Simulation summary

Calculations on CrMn3Ni2 in Amm2 (+2.4% biaxial strain in the (001) plane) with PBEsol yield a V/N of 10.7 Å3/atom.
With PBEsol, we obtain for RhSc in No. 123 a V/N of 16.2 Å3/atom. Experiment gives RhSc (Pm-3m) a volume of 16.45 Å³/atom (diffraction).